Calculated properties

Crystal, Space group, Method, Calculated bandgap energy [eV], expt.
Zn₃Sb₂O₈, "P2₁/c, #14", r2SCAN+rVV10, 1.88, -
cubic ZnO₂, -, HSE06 hybrid DFT, 4.52, "ZnO2 (Pa-3): band gap 4.6 eV (nanostructure, optical absorption)"
BaTi₆O₁₃, "P1̄, #2", r2SCANh, 4.04, -
CsNaTiO₃, "Cmcm, #63", HSE06 hybrid DFT, 5.24, -
AgZnGaPo3, Cm, HSE06 hybrid DFT, 0.00, -
stephanite (Ag₅SbS₄), -, r2SCAN+rVV10, 1.04, band gap 1.6 eV (stephanite)
La₄Si₂I₃, "P3̄m1, #164", r2SCAN+rVV10, 0.00, -
Sr₂Hf₇O₁₆, "R3̄, #148", r2SCAN0, 7.28, -
MgTi4N5, C2/m, r2SCAN meta-GGA, 0.00, -
AlAsO3, Pnma, HSE06 hybrid DFT, 4.83, -
Sc₂InSn₃, "I4₁/amd, #141", r2SCAN meta-GGA, 0.00, -
BiAs, "R3m, #160", r2SCAN+D4, 0.00, -